Computed values

At the r2SCAN+rVV10 level, orthorhombic cerium niobium antimonide CeNb2Sb4 [Cmmm] shows a cell volume per atom of 27 Å3/atom.

At the r2SCAN+rVV10 level, orthorhombic thorium copper antimonide ThCu5Sb3 [Cmcm] shows a cell volume per atom of 19 Å3/atom.

At the r2SCAN+rVV10 level, triclinic AuGeSe3 [P-1] shows a cell volume per atom of 27 Å3/atom.

According to r2SCAN+rVV10, orthorhombic Y2Te2S [Pmmn] has a cell volume per atom of 32 Å3/atom.

According to r2SCAN+rVV10, monoclinic W3Se5S5 [P2_1] has a cell volume per atom of 23 Å3/atom.

At the r2SCAN+rVV10 level, PdGa2Se4 [Fd-3m] shows a cell volume per atom of 22 Å3/atom.

According to r2SCAN+rVV10, rhombohedral potassium silver phosphide K3Ag3P2 [R-3m] has a cell volume per atom of 26 Å3/atom.

According to r2SCAN+U, Ni3VO5 [C2/m] has a cell volume per atom of 10 Å3/atom.

At the DFT (r2SCAN) level, YMn3O5 [R-3m] shows a cell volume per atom of 13 Å3/atom.

According to DFT (r2SCAN), triclinic Sr3PtN2S2 [P-1] has a cell volume per atom of 24 Å3/atom.

At the r2SCAN+rVV10 level, FeRuP3 [Pmn21] shows a cell volume per atom of 13 Å3/atom.

At the r2SCAN+U level, orthorhombic cesium iron oxide CsFeO2 [Ima2] shows a cell volume per atom of 19 Å3/atom.

According to DFT (r2SCAN), hexagonal tantalum nitride [P6_3/mmc] has a cell volume per atom of 11 Å3/atom. Measurements on TaN (P6/mmm) find a volume of 11.28 Å³/atom (diffraction).

At the DFT (r2SCAN) level, Sr3P2 [I41/amd] (no spin) shows a cell volume per atom of 36 Å3/atom.

At the r2SCAN+U level, triclinic cesium copper gold fluoride Cs2Cu3AuF11 [P1] shows a cell volume per atom of 17 Å3/atom.

At the r2SCAN+U+rVV10 level, trigonal nickel tin oxide Ni2SnO5 [P-3m1] shows a cell volume per atom of 11 Å3/atom.

According to DFT (r2SCAN), RbK2ZrTeBrF4 [I4mm] has a cell volume per atom of 28 Å3/atom.

At the DFT (r2SCAN) level, orthorhombic niobium nickel silicide Nb3NiSi2 [Cmcm] shows a cell volume per atom of 15 Å3/atom.

At the DFT (r2SCAN) level, orthorhombic tungsten ruthenium silicide W2RuSi3 [Pma2] shows a cell volume per atom of 14 Å3/atom.

According to hybrid DFT (HSE06), Li7Mn9Rh7O32 [R3m] has a cell volume per atom of 10 Å3/atom.

According to DFT (r2SCAN), LaNiMn2N3 [I4/mmm] has a cell volume per atom of 12 Å3/atom.

At the DFT (r2SCAN) level, orthorhombic titanium iridium oxide TiIr3O8 [Immm] shows a cell volume per atom of 11 Å3/atom.

According to r2SCAN+U, monoclinic strontium nickel oxide Sr3NiO5 [C2/m] has a cell volume per atom of 14 Å3/atom.

At the r2SCAN+U level, monoclinic cesium copper magnesium fluoride CsCuMgF6 [Cm] shows a cell volume per atom of 15 Å3/atom.